When β-SnS (space group Cmcm, no. 63) is calculated with LDA, the calculated bandgap is 0.15 eV. In the lab, SnS (alpha-SnS, orthorhombic Pnma) shows a band gap of 1.05 eV.

We ran PBEsol+DMFT on paramelaconite (Cu4O3) (ε_biax = -1.6% in the (110) plane) and found that its calculated bandgap is 1.84 eV. Experimentally, Cu4O3 (I41/amd) has a band gap of 1.5 eV (film, optical absorption).